We ran r2SCAN on Pt3NiGe2Si2 (Pm, #6) ((001) in-plane biaxial strain of -1.5%) and found that its density of states within about 0.2 eV of the Fermi level is 0.269 states/eV per atom.

When KVS2 (R3m, #160) is calculated with PBE, the density of states within about 0.2 eV of the Fermi level is 1.049 states/eV per atom, the mean Fermi velocity is 0.750 10⁵ m/s, the spin polarisation near the Fermi level is 100 % and the largest spin moment on one atom is 1.851 μB.

When TiVO4 (I-4m2, #119) (uniaxial strain ε = +1% along [001]) is calculated with PBE+U, the density of states within about 0.2 eV of the Fermi level is 0.602 states/eV per atom, the spin polarisation near the Fermi level is 100 % and the largest spin moment on one atom is 1.123 μB.

When ordered CdS0.5Se0.25Te0.25 (Pmmm, #47) is calculated with r2SCAN, the density of states within about 0.2 eV of the Fermi level is 0.085 states/eV per atom.

We ran PBEsol on CoAuSi2 (Pmn21, #31) (uniaxial strain ε = -3.6% along [100]) and found that its density of states within about 0.2 eV of the Fermi level is 0.376 states/eV per atom.

We ran PBE on Nb6CN2 (P-3m1, #164) (remark: doubtful: the average over energy may be far from the value at the Fermi level itself, and can even change the other way) and found that its density of states within about 0.2 eV of the Fermi level is 0.435 states/eV per atom.

We ran PBEsol on tetragonal WSi2 (I4/mmm, #139) (uniaxial strain ε = +1.2% along [110]) and found that its density of states within about 0.2 eV of the Fermi level is 0.084 states/eV per atom, its energy relative to the unstrained cell is 2.748 meV/atom and its uniaxial stress, positive in tension is 5.466 GPa.

We ran PBEsol on tetragonal LaC2 and found that its density of states within about 0.2 eV of the Fermi level is 0.335 states/eV per atom and its mean Fermi velocity is 7.360 10⁵ m/s.

We ran rev-vdW-DF2 on Ti4WC5 (R-3m, #166) (ε = +2% along [0001], all other strain components zero) and found that its density of states within about 0.2 eV of the Fermi level is 0.232 states/eV per atom.

When MoSSe (P3m1, #156) (at the lattice parameters of HfSSe) is calculated with rev-vdW-DF2 (remark: doubtful), the density of states within about 0.2 eV of the Fermi level is 0.641 states/eV per atom.

We ran WC on Cu2AuBi (F-43m) and found that its density of states within about 0.2 eV of the Fermi level is 0.471 states/eV per atom and its mean Fermi velocity is 7.333 10⁵ m/s.

We ran PBE on NaCuH2O2 (P-4m2) (remark: doubtful) and found that its density of states within about 0.2 eV of the Fermi level is 0.090 states/eV per atom.

When VMn (Pm-3m) (+5.4% shear strain between [001] and [110]) is calculated with WC (remark: doubtful), the density of states within about 0.2 eV of the Fermi level is 0.366 states/eV per atom.

We ran revPBE on La2ScRuO6 (Fm-3m) and found that its density of states within about 0.2 eV of the Fermi level is 0.338 states/eV per atom, its spin polarisation near the Fermi level is -79.90 % and its largest spin moment on one atom is 0.677 μB.

When CuSbCl2I2 (P3m1) (at 3 GPa) is calculated with PBE+D3+U, the density of states within about 0.2 eV of the Fermi level is 0.346 states/eV per atom.

As measured, Co (Fm-3m) has a Young's modulus of 199.7 GPa (β (fcc), 298 K) and a C11 of 225 GPa (298 K). As measured, Co (P63/mmc) has a shear modulus of 76.532 GPa. When Co (Fm-3m, #225) is calculated with r2SCAN, the density of states within about 0.2 eV of the Fermi level is 0.659 states/eV per atom, the mean Fermi velocity is 5.423 10⁵ m/s, the spin polarisation near the Fermi level is -60.55 %, the shear modulus (Hill average) is 106.7 GPa, the Young's modulus (Hill average) is 274.0 GPa and the elastic constant C11 is 286.1 GPa.

We ran PBE+D3(BJ) on WHfS3Se (P3m1) (remark: doubtful) and found that its density of states within about 0.2 eV of the Fermi level is 0.193 states/eV per atom.

When Ge2Ti2Te5 (P-3m1) (+3% uniaxial strain along [11-20]) is calculated with LDA, the density of states within about 0.2 eV of the Fermi level is 0.800 states/eV per atom.

When Ta3Zn (Pmm2, #25) is calculated with PBE, the density of states within about 0.2 eV of the Fermi level is 0.897 states/eV per atom and the mean Fermi velocity is 3.005 10⁵ m/s.

We ran PBEsol on In (I-43d, #220) ((001) in-plane biaxial strain of -2%) (remark: doubtful: the k-mesh, or the interpolation on it, may be too coarse) and found that its density of states within about 0.2 eV of the Fermi level is 0.489 states/eV per atom.

When CdGePAs (R3m, #160) (uniaxial strain ε = -3% along [0001]) is calculated with LDA, the density of states within about 0.2 eV of the Fermi level is 0.331 states/eV per atom.

When Li2RhAl (F-43m, #216) (ε = +3.6% along [110], all other strain components zero) is calculated with PBEsol, the density of states within about 0.2 eV of the Fermi level is 0.339 states/eV per atom, the mean Fermi velocity is 7.589 10⁵ m/s and the uniaxial stress, positive in tension is 5.300 GPa.

When L12 MgAg3 (Pm-3m) (+0.5% biaxial strain in the (001) plane) is calculated with TPSS, the density of states within about 0.2 eV of the Fermi level is 0.287 states/eV per atom, the mean Fermi velocity is 12.65 10⁵ m/s, the energy relative to the unstrained cell is 0.353 meV/atom and the mean in-plane stress, positive in tension is 0.560 GPa.

We ran PBE on Fe2Co2PtNi3 (P4mm, #99) (uniaxial strain ε = -3% along [001]) and found that its density of states within about 0.2 eV of the Fermi level is 0.714 states/eV per atom, its spin polarisation near the Fermi level is -52.00 %, its largest spin moment on one atom is 2.910 μB, its energy relative to the unstrained cell is 5.120 meV/atom and its uniaxial stress, positive in tension is -4.267 GPa.

When ZrMo2N3 (Immm, #71) is calculated with WC, the density of states within about 0.2 eV of the Fermi level is 0.646 states/eV per atom.

When VNbCN (R3m, #160) is calculated with PBE, the density of states within about 0.2 eV of the Fermi level is 0.443 states/eV per atom and the mean Fermi velocity is 4.453 10⁵ m/s.

When WTaSe2Te2 (P-6m2) is calculated with rev-vdW-DF2, the density of states within about 0.2 eV of the Fermi level is 0.547 states/eV per atom.

We ran PBEsol on CrNiTe2 (P-3m1, #164) and found that its density of states within about 0.2 eV of the Fermi level is 0.649 states/eV per atom, its mean Fermi velocity is 3.908 10⁵ m/s, its spin polarisation near the Fermi level is 34.86 % and its largest spin moment on one atom is 2.811 μB.

We ran rSCAN on MoP (P-6m2) and found that its density of states within about 0.2 eV of the Fermi level is 0.361 states/eV per atom and its mean Fermi velocity is 6.604 10⁵ m/s.

When HfC (P63/mmc) is calculated with r2SCAN, the density of states within about 0.2 eV of the Fermi level is 0.084 states/eV per atom.

We ran PBEsol on KSn2PCl6 (P4/mmm, #123) (at the lattice parameters of RbSn2PCl6) and found that its density of states within about 0.2 eV of the Fermi level is 1.381 states/eV per atom.

We ran PBE+D3(BJ) on In3AuP4 (Pmmm, #47) (at the lattice parameters of In3GaP4) and found that its density of states within about 0.2 eV of the Fermi level is 0.376 states/eV per atom.